Calculated properties

PBEsol+SOC predicts that tetragonal Ta2CuAl5 (space group #123) (in the Mo2CuAl5 lattice) has a density of states within about 0.2 eV of the Fermi level of 0.551 states/eV per atom.
rSCAN predicts that RbKNaAs (space group P63mc) has a calculated band gap of 0.46 eV.
SevenNet-0+D3(BJ) (machine-learned potential) predicts that monoclinic IrSnSe (space group #14) has a volume of 20.0 Å³ per atom.
MS1 predicts that Au4CuIn (space group P3m1) has a calculated band gap of 0.00 eV.
r2SCAN gives monoclinic MgTiO3 (space group #12) a lowest optical phonon at the zone centre (negative if imaginary) of 113.7 cm⁻¹, a mean lattice thermal conductivity at 300 K of 11.70 W/(m K) and a mean lattice thermal conductivity at 300 K with a single isotope of each element of 11.85 W/(m K). Experiment gives MgTiO3 (R-3) a thermal conductivity of 6.7 W/(m K) (ceramic, 298 K, 1.7% porosity).
SCAN+rVV10 predicts that tetragonal MgTe (space group #136) (pressure: 1.5 GPa) has a volume of 33.3 Å³ per atom. When MgTe (P63mc) at ambient pressure is measured, the volume is 32.42 Å³/atom (diffraction).
r2SCAN predicts that Cs6OTe2 (space group P-3m1) (remark: doubtful) has a hole mass (harmonic mean over directions) of 1.770 m_e.
r²SCAN+D4 predicts that monoclinic Ra4SO3 (space group #12) has a formation energy of -2.42 eV per atom.